Computed values

BNa3S3 (space group C2/c, #15) | PBEsol | formation energy per atom -0.95 eV/atom
Sc3B2Al3N8 (space group Pm) | WC (remark: doubtful: it includes the strain energy of another functional's geometry) | formation energy per atom -1.21 eV/atom
gamma′-Ni3Ti | PBEsol | formation energy per atom -0.50 eV/atom; vs lab value: Ni3Ti (P63/mmc): formation enthalpy -175 kJ/mol, or -0.454 eV/atom (solution calorimetry in liquid Al)
AlGa5Se3S3, sheet | PET-OMAD-S (machine-learned potential) | formation energy per atom -0.57 eV/atom
Co2GeSi (space group P21) | PBE (remark: doubtful: it includes the strain energy of another functional's geometry) | formation energy per atom -0.38 eV/atom
ordered Sn0.5Ge0.5Se2 (space group P2/m, #10), ultrathin sheet, 1-layer | PET-OMat-S (machine-learned potential) (remark: doubtful: it includes the strain energy of another functional's geometry) | formation energy per atom -0.21 eV/atom
YSc2InGa2N6 (space group Cm) | PBEsol | formation energy per atom -0.93 eV/atom
O3SiZn (space group Ibam, #72) | PBE (remark: doubtful: it includes the strain energy of another functional's geometry) | formation energy per atom -2.23 eV/atom; vs lab value: O3SiZn (phase not stated): formation enthalpy -1260 kJ/mol (298 K)